r2SCAN gives RuIr3 (I4/mmm) a volume per atom of 14.0 A^3/atom.
HSE06 predicts that magnesium zinc sulfide (MgZnS2) (I-42d, no. 122) has a calculated E_g of 3.95 eV.
HSE06 gives Rb2Ca2Si2O7 (P-31m) a calculated E_g (direct) of 6.95 eV.
r²SCAN+rVV10 predicts that half-Heusler TiPtSn has a volume per atom of 19.6 A^3/atom. Measurements on it find a volume of 19.48 Å³/atom (diffraction).
r²SCAN+rVV10 predicts that osmium aluminum bismuth arsenide (OsAl15Bi8As8) (C2, no. 5) has a calculated E_g of 0.00 eV.
r²SCAN+U predicts that Cr4Sn3(CPO4)(PO4)7 (Cm, no. 8) has a volume per atom of 11.8 A^3/atom.
r²SCAN+U predicts that LuMoO4 (C2/c) has a heat of formation of -2.88 eV per atom.
r2SCAN gives Cu2SnSe2S (Cc) an E_coh of 3.53 eV per atom and a density of states at the Fermi energy of 0.014 per eV per atom.
r2SCAN predicts that the (101) surface of radium gold scandium oxide (Ra2AuScO4) (P4/mmm, no. 123) has a specific surface energy of 0.88 J m-2.
r2SCAN gives hafnium tantalum boride (HfTaB2) (Amm2, no. 38) a modulus of elasticity in shear of 197 GPa and a Young's modulus (Y) of 466 GPa.
r²SCAN+rVV10 predicts that yttrium zirconium germanide (YZrGe) (P4/nmm, no. 129) has a heat of formation of -0.82 eV per atom.
r2SCAN predicts that iron nickel arsenide (FeNiAs4) (P21/c, no. 14) (elements: Fe and Ni) has a minimum Fe/Ni site-exchange energy of -0.09 eV.
DD-RSH-CAM with spin-orbit coupling predicts that In2TeSe2 (I41md, no. 109) has a calculated minimum direct energy gap less the fundamental gap with the dielectric-dependent range-separated hybrid DD-RSH-CAM of 0.00 eV.
HSE06 gives La8Ga7SbO24 (P-1, no. 2) (spin polarisation off) a calculated density of 7.07 g cm⁻³.
RPBE gives the (001) surface of Sc3AsTe3 (P21/m) (remark: on (001), O next to Sc, H to Sc and Te) a DFT-RPBE H2O dissociation barrier starting from the gas-phase molecule of 0.43 eV, a RPBE energy barrier for H2O dissociation from the molecularly adsorbed state of 0.95 eV, a DFT-RPBE transition state energy for dissociative chemisorption of H2O of 0.426 eV and a RPBE dissociative adsorption energy of H2O (adjacent fragments) of 0.20 eV.
r2SCAN gives titanium gallium phosphide (Ti6Ga2P) (P-62m, no. 189) an elongation of the Wulff shape of 1, a flatness of the minimum-surface-energy crystal shape of 1.06, a Wulff area ratio A_{hkl}/A_total for the dominant form of 43 %, an average surface energy of the equilibrium crystal shape of 2.16 J m-2, a formation energy of a 5-nanometer particle of -0.450 eV per atom and a sphericity Ψ of the equilibrium particle shape of 0.97.
r2SCAN gives the (110) surface of cubic perovskite barium thorate (remark: may be polar) a specific surface energy of 2.27 J m-2.
r²SCAN+rVV10 predicts that zirconium gold sulfide (Zr3AuS) (Cmcm, no. 63) has a net magnetization of 0.00 μB/atom.
PBEsol, at the excited state's structure predicts that gadolinium aluminum oxide (Gd3AlO6) (Cmc21, no. 36) has an energy depth of the 5d state of trivalent cerium below the conduction-band edge of 0.59 eV.
r2SCAN gives intermetallic Ti3Ga4 (P2/m, no. 10) a volume per atom of 15.5 A^3/atom.
r²SCAN+U predicts that K2MoF5 (P212121) has a modulus of elasticity in shear of 15 GPa and a Young's modulus (Y) of 39 GPa.
r²SCAN+U predicts that Rb4Mn3F10 (I4/mmm) has a modulus of elasticity in shear of 25 GPa and a Young's modulus (Y) of 66 GPa.
HSE06 gives barium phosphide (Ba5P4) (Cmce, no. 64) a calculated E_g (direct) of 1.76 eV and a bandgap calculated with spin–orbit coupling (SOC) of 1.54 eV.
HSE06 gives Sr7Cu8PdO16 (C2/m) a calculated density of 5.93 g cm⁻³ and an E_hull (compound itself excluded from the hull) of 101 meV/atom.